DFT results

compound, space group, system, theory, result, experiment
SrAgO2, Cmcm, -, r2SCAN+rVV10, calculated band gap 0.13 eV, -
tetragonal NbSiZr, I4/mmm, temperature: 1600, PET-MAD, mean linear thermal expansion coefficient from 300 to 1600 K by molecular dynamics with a universal interatomic potential 7.1 ppm/K; thermal expansion anisotropy (max − min over the cell axes) from 300 K to 1600 K in MD with a universal interatomic potential 4.3 ppm/K, -
monoclinic CrKMoS₄, Pm, -, r2SCAN+rVV10, net magnetization 0.00 μB/atom, -
tetragonal CdCeO₈P₂, I-4m2, -, r2SCAN+rVV10, heat of formation -2.69 eV atom⁻¹, -
YScSe2, R-3m, -, r2SCAN meta-GGA, minimum ħω_p over polarizations 5.71 eV; solar absorptivity of a planar surface 34 %; quasi-static Q_LSPR (−ε_1/ε_2) at 633 nm 1.69; optical reflectance for 633 nm light 67 %; light transmittance τ_v for a 10-nm-thick layer 75 %, -
SrCaZr2O6, Pmn21, -, r2SCAN meta-GGA, volume 13.4 Å³ per atom, -
rhombohedral BaCu₂Si, R-3m, -, GGA-PBEsol, net magnetization 0.00 μB/atom, -
tetragonal PSeTh, P4/nmm, -, r2SCAN+rVV10, theoretical density 8.17 g/cm3; energy above the lowest-energy combination of other phases 16 meV per atom; cohesive energy E_c 5.85 eV atom⁻¹; N(E_F) 0.20 per eV per atom, -
rhombohedral BaGaOSb, R3m, -, r2SCAN meta-GGA, electron density-of-states effective mass 0.14 m_e; lightest principal electron mass 0.06 m_e; electron effective mass in the heaviest direction 0.83 m_e; vertical energy gap from the conduction band edge to the next band up 2.82 eV; density of states effective mass of holes m_dh 1.36 m_e; hole effective mass in the lightest direction 0.29 m_e, -
orthorhombic LiBF₄ (lithium tetrafluoroborate), Cmcm, -, r2SCAN meta-GGA, volume 10.0 Å³ per atom, "LiBF4 (P3121): volume 12.67 Å³/atom (200 K, diffraction)"
IrBe3, Immm, -, r2SCAN meta-GGA, smallest unscreened plasma frequency for any polarisation direction 3.59 eV; largest principal plasma frequency 7.47 eV; rms Fermi velocity 9.82 10⁵ m/s; ρλ product 17.6 10⁻¹⁶ Ω m²; ρ_0λ along the optimal transport axis 9.4 10⁻¹⁶ Ω m²; (ρλ)_max (worst axis) 34.1 10⁻¹⁶ Ω m², -
orthorhombic BrCaH₂N, Imma, -, r2SCAN meta-GGA, heat of formation -1.21 eV atom⁻¹, -
BeCN2, Cc, -, r2SCAN+rVV10, heat of formation -0.62 eV atom⁻¹, -
triclinic F₂O₃Te₂, P-1, -, r2SCAN+D4, lowest Γ-point optical vibrational wavenumber 77 cm⁻¹; highest phonon frequency at Γ with the non-analytical term correction 798 cm⁻¹; lowest principal static relative permittivity 7.58, -
HgScO2, R-3m, -, "r2SCAN+rVV10, for the best-conducting or the mean polarisation", photon energy at which the imaginary part of the interband dielectric function reaches 1 (highest-conductivity polarization or polarization average) 2.31 eV; lowest plasmon excitation energy (polarization-averaged or polarized along the best-conducting direction) 1.38 eV, -
SrBi2O6, P-31m, -, r2SCAN meta-GGA, volume 16.0 Å³ per atom, volume 15.77 Å³/atom (diffraction)
orthorhombic BaGeNi, Pnma, -, r2SCAN meta-GGA, calculated band gap 0.00 eV, -
rhombohedral In₃Te₄, R-3m, -, r2SCAN+rVV10, heat of formation -0.40 eV atom⁻¹, -
chalcopyrite AgAlS2, I-42d, -, HSE06 hybrid DFT, calculated smallest direct gap 3.16 eV, "band gap 3.13 eV (single crystal, room-temperature gap)"
rhombohedral LaO₂Rb, R-3m, -, r2SCAN meta-GGA, ε_s 18.7, -
CsMnP, P4/nmm, -, r2SCAN+rVV10, electron density-of-states effective mass 0.71 m_e; lightest principal electron mass 0.55 m_e; electron effective mass in the heaviest direction 1.09 m_e; vertical energy gap from the conduction band edge to the next band up 0.05 eV; density of states effective mass of holes m_dh 2.90 m_e; hole effective mass in the lightest direction 0.58 m_e, -
fluorite-type platinum dialuminide, -, -, GGA-PBEsol, electron-phonon-coupling-weighted log-average phonon energy 15.8 meV; intrinsic London penetration depth 29 nm; intrinsic coherence length ξ_0 3638 nm; λ⟨ω²⟩ 233 meV², -
orthorhombic Cu₂La₂Mg, Cmmm, -, r2SCAN meta-GGA, "minimum eigenvalue of the electron-phonon resistivity tensor ρ_e-ph at room temperature 47.35 uOhm cm; electrical resistivity anisotropy ratio (max/min) 1.36; phonon-limited resistivity at 77 K from the Ziman formula (r2SCAN) 12.03 uOhm cm; r2SCAN relative temperature coefficient of the electron-phonon resistivity, d(ln ρ)/dT, at room temperature 0.344 % per K; Drude relaxation time at room temperature (r2SCAN) 7.3 fs; r2SCAN plasma frequency 3.43 eV", -
trigonal AuSb₇Sn, P3m1, -, r2SCAN meta-GGA, heat of formation 0.01 eV atom⁻¹, -